Calculated properties

When orthorhombic Rb2ZrAs2 (Ibam, no. 72) is calculated with r2SCAN meta-GGA, the electronic permittivity is 5.93, the lowest optical vibration at Γ is 43 cm⁻¹ and the highest vibration at Γ, with the longitudinal shift is 291 cm⁻¹.
When Ruddlesden–Popper Sr3Ti2O7 (I4/mmm, no. 139) is calculated with r2SCAN meta-GGA, the electronic permittivity is 4.90, the lowest optical vibration at Γ is 85 cm⁻¹, the highest vibration at Γ, with the longitudinal shift is 743 cm⁻¹, the lowest polar vibration is 93 cm⁻¹ and the static birefringence is 8.22. Experiment gives it an electronic permittivity of 4.7 (powder, infrared reflectivity fit).
We ran HSEsol on orthorhombic AgAu4I3Br2 (C2221, no. 20) and found that its electronic permittivity is 4.97, its lowest optical vibration at Γ is 17 cm⁻¹ and its highest vibration at Γ, with the longitudinal shift is 234 cm⁻¹.
We ran r2SCAN meta-GGA on monoclinic LiVO3 (lithium metavanadate) (P21, no. 4) and found that its electronic permittivity is 3.10, its lowest optical vibration at Γ is 67 cm⁻¹ and its highest vibration at Γ, with the longitudinal shift is 1026 cm⁻¹.
We ran r2SCAN meta-GGA on monoclinic SmY2Ta3O12 (C2/c, no. 15) and found that its electronic permittivity is 4.29, its lowest optical vibration at Γ is 51 cm⁻¹, its highest vibration at Γ, with the longitudinal shift is 834 cm⁻¹, its lowest polar vibration is 144 cm⁻¹ and its static birefringence is 1.91.
We ran r2SCANh on chalcopyrite ZnSiSb2 and found that its electronic permittivity is 12.95, its lowest optical vibration at Γ is 62 cm⁻¹ and its highest vibration at Γ, with the longitudinal shift is 352 cm⁻¹.
We ran HSEsol on triclinic Li4Al2Ti5Nb4O25 (P1, no. 1) and found that its electronic permittivity is 4.39, its lowest optical vibration at Γ is 59 cm⁻¹, its highest vibration at Γ, with the longitudinal shift is 1059 cm⁻¹, its largest principal Born charge of Nb is 9.61 e and its largest principal refractive index is 2.12.
We ran HSE06 hybrid DFT on rhombohedral Ca2RuC6 (R-3m, no. 166) and found that its electronic permittivity is 5.77, its lowest optical vibration at Γ is 66 cm⁻¹ and its highest vibration at Γ, with the longitudinal shift is 1943 cm⁻¹.
When triclinic Sr2Br3F13 (P-1, no. 2) is calculated with PBE0, the electronic permittivity is 2.09, the lowest optical vibration at Γ is 22 cm⁻¹ and the highest vibration at Γ, with the longitudinal shift is 628 cm⁻¹.
When tetragonal Sr3SiO5 (tristrontium silicate) (P4/ncc, no. 130) is calculated with r2SCAN0, the electronic permittivity is 3.00, the lowest optical vibration at Γ is 60 cm⁻¹ and the highest vibration at Γ, with the longitudinal shift is 1027 cm⁻¹.
We ran r2SCAN meta-GGA on GeSiAs2 (Pm) and found that its electronic permittivity is 5.08, its lowest optical vibration at Γ is 11 cm⁻¹, its highest vibration at Γ, with the longitudinal shift is 511 cm⁻¹ and its largest principal static permittivity is 7.0.
We ran r2SCAN meta-GGA on monoclinic KNa2Pb3Mg3In3Se12 (P2/m, no. 10) and found that its electronic permittivity is 8.02, its lowest optical vibration is 41 cm⁻¹, its highest vibration at Γ, with the longitudinal shift is 260 cm⁻¹, its largest principal refractive index is 2.98 and its mean Born charge of In is 3.51 e.
When orthorhombic NdTiTaO6 (Pna21, no. 33) is calculated with r2SCANh, the electronic permittivity is 4.87, the lowest optical vibration at Γ is 56 cm⁻¹ and the highest vibration at Γ, with the longitudinal shift is 871 cm⁻¹.
When rhombohedral MgZn3Si3As6S (R3, no. 146) is calculated with r2SCANh, the electronic permittivity is 8.68, the lowest optical vibration at Γ is 87 cm⁻¹ and the highest vibration at Γ, with the longitudinal shift is 421 cm⁻¹.
We ran r2SCANh on Ca5Ge4Te9 (P-3m1) and found that its electronic permittivity is 10.59, its lowest optical vibration at Γ is 24 cm⁻¹ and its highest vibration at Γ, with the longitudinal shift is 231 cm⁻¹.
We ran r2SCAN meta-GGA on trigonal BaCdTe2 (P3m1, no. 156) and found that its electronic permittivity is 6.81.
We ran r2SCAN meta-GGA on triclinic Hf3ZrO8 (P1, no. 1) and found that its electronic permittivity is 4.62, its lowest optical vibration is 112 cm⁻¹ and its highest vibration at Γ, with the longitudinal shift is 804 cm⁻¹.
We ran HSE06, on the structure from r2SCAN on pyrochlore gadolinium stannate and found that its electronic permittivity is 3.93.
When Na3BeF5 (I4/mcm) is calculated with r2SCAN meta-GGA, the electronic permittivity is 1.85, the lowest optical vibration is 22 cm⁻¹ and the highest vibration at Γ, with the longitudinal shift is 963 cm⁻¹.
We ran r2SCAN meta-GGA on NaCaPbInSe4 (Imma) and found that its electronic permittivity is 11.23, its lowest optical vibration is 15 cm⁻¹, its highest vibration at Γ, with the longitudinal shift is 234 cm⁻¹, its largest principal refractive index is 3.51 and its mean Born charge of In is 5.64 e.
We ran r2SCAN meta-GGA on monoclinic CsNa2Be6(BO3)5 (C2, no. 5) and found that its electronic permittivity is 2.41, its lowest optical vibration at Γ is 45 cm⁻¹, its highest vibration at Γ, with the longitudinal shift is 1479 cm⁻¹ and its mean frequency of the polar vibrations is 82 cm⁻¹.
We ran HSE06 hybrid DFT on orthorhombic Ti2PoO6 (Pnma, no. 62) and found that its electronic permittivity is 6.02, its lowest optical vibration at Γ is -13 cm⁻¹ and its highest vibration at Γ, with the longitudinal shift is 877 cm⁻¹.
We ran HSE06 hybrid DFT on calcium metaborate(I) and found that its electronic permittivity is 2.61, its lowest optical vibration at Γ is 75 cm⁻¹ and its highest vibration at Γ, with the longitudinal shift is 1623 cm⁻¹.
When orthorhombic ZnAs2 (zinc diarsenide) (Pna21, no. 33) is calculated with r2SCANh, the electronic permittivity is 9.77, the lowest optical vibration at Γ is 59 cm⁻¹ and the highest vibration at Γ, with the longitudinal shift is 277 cm⁻¹.
When orthorhombic TiO2 (titanium dioxide) (Pbcn, no. 60) is calculated with r2SCANh, the electronic permittivity is 6.29, the lowest optical vibration at Γ is 51 cm⁻¹ and the highest vibration at Γ, with the longitudinal shift is 852 cm⁻¹. Experimentally, TiO2 (rutile, P42/mnm) has an electronic permittivity of 7 (single crystal, direction not clearly stated).
When orthorhombic Sr3Hf2O7 (Cmc21, no. 36) is calculated with r2SCAN meta-GGA, the electronic permittivity is 3.87, the lowest optical vibration at Γ is 71 cm⁻¹ and the highest vibration at Γ, with the longitudinal shift is 808 cm⁻¹.
When rhombohedral SrSnSe2 (R-3m, no. 166) is calculated with r2SCAN meta-GGA, the electronic permittivity is 8.23, the lowest optical vibration at Γ is 36 cm⁻¹, the highest vibration at Γ, with the longitudinal shift is 189 cm⁻¹ and the mean frequency of the polar vibrations is 39 cm⁻¹.
When rhombohedral Li4LuSc3C2O4 (R3m, no. 160) is calculated with r2SCAN meta-GGA, the electronic permittivity is 9.23, the lowest optical vibration at Γ is 70 cm⁻¹, the highest vibration at Γ, with the longitudinal shift is 718 cm⁻¹, the lowest polar vibration is 70 cm⁻¹ and the static birefringence is 4.24.
When orthorhombic BaSr2Be4Si4B4O21 (Pmn21, no. 31) is calculated with r2SCAN meta-GGA, the electronic permittivity is 2.93, the lowest optical vibration at Γ is 39 cm⁻¹, the highest vibration at Γ, with the longitudinal shift is 1317 cm⁻¹ and the mean frequency of the polar vibrations is 141 cm⁻¹.
When monoclinic CaFeF5 (C2/c, no. 15) is calculated with HSE06, on the structure from r2SCAN+U, the electronic permittivity is 2.18.
We ran HSE06 hybrid DFT on tetragonal Cs2Tl8LuAl9Ge10O40 (P-4, no. 81) and found that its electronic permittivity is 2.68, its lowest optical vibration at Γ is -19 cm⁻¹ and its highest vibration at Γ, with the longitudinal shift is 979 cm⁻¹.
We ran r2SCAN meta-GGA on monoclinic Bi4As4O11S (Pc, no. 7) and found that its electronic permittivity is 5.41.